{"compound": "YNi2Si2", "space_group": "#139", "system": "(110) biaxial strain, ε = -1%", "experiment": "unstrained YNi2Si2 (I4/mmm): volume 14.97 Å³/atom (diffraction)", "method": "HSE06", "volume per atom [A^3/atom]": 14.6}
{"compound": "MgZn5Se6", "space_group": "#156", "method": "r2SCAN", "volume per atom [A^3/atom]": 23.3}
{"compound": "Sc2Hf2O7", "space_group": "#12", "method": "r2SCAN", "hole conductivity effective mass (directional harmonic mean) [m_e]": 2.010}
{"compound": "SiGe", "space_group": "#156", "system": "pressure: 1.5 GPa", "method": "GFN1-xTB (tight binding)", "volume per atom [A^3/atom]": 22.7}
{"compound": "LiRhS2", "space_group": "#164", "system": "+1.5% shear, axes [0001] and [1-100]", "method": "r²SCAN+D3(BJ)", "static ε_r": 16.3}
{"compound": "Hf3Rh6Zn2Ga", "space_group": "Immm", "method": "OFR2", "remark": "doubtful: it includes the strain energy of another functional's geometry", "heat of formation [eV per atom]": -0.86}
{"compound": "W2SnSe5Te", "space_group": "#8", "method": "rVV10", "volume per atom [A^3/atom]": 24.7}
{"compound": "CaMgS2O8", "space_group": "R-3", "method": "PET-MAD-S 1.6+D3(BJ) (machine-learned potential)", "elastic constant C44 [GPa]": 44.84, "Voigt-Reuss-Hill Poisson ratio ν_VRH": 0.268, "polycrystalline P-wave velocity [km s⁻¹]": 6.459, "shear sound speed (polycrystalline) [km s⁻¹]": 3.638, "θ_D from the mean sound velocity [K]": 543.5}